Crystal; Space group; System; experimental value; Theory; Calculated band gap [eV]
IK; No. 194; at p = 1 GPa; IK (rocksalt, Fm-3m) at ambient pressure: band gap = 6.0 eV; GW (G₀W₀@PBE); 6.1
GeTe4Zr; No. 36; -2.4% uniaxial deformation along [001]; GeTe4Zr (Cmc21): optical gap = 0.5 eV (roughly, an indirect gap, at room temperature, from a Tauc plot, on bulk flakes); PBE+D3(BJ); 0.2